Calculated properties

HSE06 predicts that monoclinic BeCdSe<sub>3</sub>TeZn<sub>2</sub> in Pm, No. 6 has a calculated minimum direct band gap of 1.390 eV.
HSE06 gives monoclinic B<sub>2</sub>Cu<sub>2</sub>S<sub>3</sub>Se in Pc, No. 7 (under uniaxial strain of +1.5% in the [100] direction) a calculated minimum direct band gap of 2.629 eV and a median energy of optical excitations of 6.636 eV.
HSE06 predicts that monoclinic BiO<sub>5</sub>Sc<sub>3</sub>Se in P2<sub>1</sub>/m, No. 11 has a calculated minimum direct band gap of 3.036 eV.
Experimentally, CuBr (F-43m) has a band gap of 3.07 eV. PBE0 predicts that gamma-CuBr in F-43m has a calculated minimum direct band gap of 2.111 eV.
mBJ predicts that orthorhombic GeOSr<sub>3</sub> in Pnma, No. 62 (under uniaxial strain of +2.4% in the [010] direction) has a calculated minimum direct band gap of 0.674 eV.
HSE06 predicts that orthorhombic Ca<sub>2</sub>CdO<sub>3</sub> in Immm, No. 71 (with the lattice vectors of Ca<sub>2</sub>MgO<sub>3</sub>) has a calculated minimum direct band gap of 4.665 eV, a modulus of rigidity (Hill average) of 85.17 GPa, a modulus of elasticity (Hill average) of 220.4 GPa, a Voigt-Reuss-Hill Poisson ratio ν<sub>VRH</sub> of 0.294, an aggregate compressional wave velocity V<sub>P</sub> of 7.359 km/s and a v<sub>t</sub> (polycrystal) of 3.975 km/s.
r2SCAN predicts that C4H9N5 in C2/c has a calculated minimum direct band gap of 5.684 eV.
HSE06+D3(BJ) gives C12Cl8AuN5O3 in C2 a calculated minimum direct band gap of 2.300 eV.
HSE06+D3 gives PbF4 in I-43m (remark: doubtful: two programs disagree under rev-vdW-DF2) a calculated minimum direct band gap of 2.583 eV.
PBEsol0 predicts that InGeTe3 in R-3 has a calculated minimum direct band gap of 1.928 eV.
DD-r2SCANH gives hexagonal FHLa<sub>2</sub>S<sub>2</sub> in P-6m2, No. 187 a calculated minimum direct band gap of 3.652 eV.
HSE06+D3(BJ) predicts that monoclinic Br<sub>3</sub>C<sub>6</sub>F<sub>3</sub> in C2/c, No. 15 has a calculated minimum direct band gap of 4.063 eV.
DD-r2SCANH gives tetragonal InPPd<sub>2</sub>Zr<sub>2</sub> in I-42d, No. 122 a calculated minimum direct band gap of 0.745 eV.
Measurements on unstrained YVO4 (I41/amd) find a band gap of 3.5 eV (host of activated phosphor). DD-RSH-CAM predicts that scheelite-type YVO4 in I41/a (-1.5% uniaxial strain along [001]) has a calculated minimum direct band gap of 5.775 eV.
DD-r2SCANH gives monoclinic C<sub>3</sub>Cl<sub>3</sub>N<sub>3</sub> in C2/c, No. 15 a calculated minimum direct band gap of 7.533 eV.
HLE17 predicts that orthorhombic sulfuryl chloride in Fdd2, No. 43 (at 4 GPa) has a calculated minimum direct band gap of 4.534 eV.
HSE06 gives orthorhombic Mg<sub>2</sub>Pb<sub>3</sub>S<sub>2</sub>Se<sub>3</sub> in Imm2, No. 44 (under uniaxial strain of -0.75% in the [100] direction) a calculated minimum direct band gap of 1.391 eV, a strain energy of 0.361 meV per atom and a uniaxial stress (tension positive) of -0.600 GPa.
HSE12 predicts that PNO2F6 in C2/m has a calculated minimum direct band gap of 6.356 eV.
In experiments on Kr (solid, Fm-3m) at ambient pressure, the band gap is 11.7 eV (20 K, optical absorption). r2SCAN+D3(BJ) predicts that cubic krypton in Im-3m, No. 229 (at 4 GPa) has a calculated minimum direct band gap of 8.389 eV.
LDA predicts that cubic Co<sub>4</sub>NaO<sub>8</sub>Y in F-43m, No. 216 has a calculated minimum direct band gap of 0.799 eV.
HSE06 predicts that orthorhombic BaO<sub>7</sub>Sc<sub>4</sub> in Pmmn, No. 59 has a calculated minimum direct band gap of 5.822 eV and a median energy of optical excitations of 9.622 eV.
DSH gives orthorhombic Mg<sub>2</sub>N<sub>3</sub>Ta in Cmce, No. 64 a calculated minimum direct band gap of 2.943 eV.
CAM-B3LYP predicts that tetragonal ordered Zn<sub>0.25</sub>Cd<sub>0.75</sub>S in I-42m, No. 121 has a calculated minimum direct band gap of 4.895 eV.
r2SCANh gives trigonal HfMgN<sub>2</sub> in P3m1, No. 156 (-0.5% isotropic strain within the (11-20) plane) a calculated minimum direct band gap of 4.413 eV.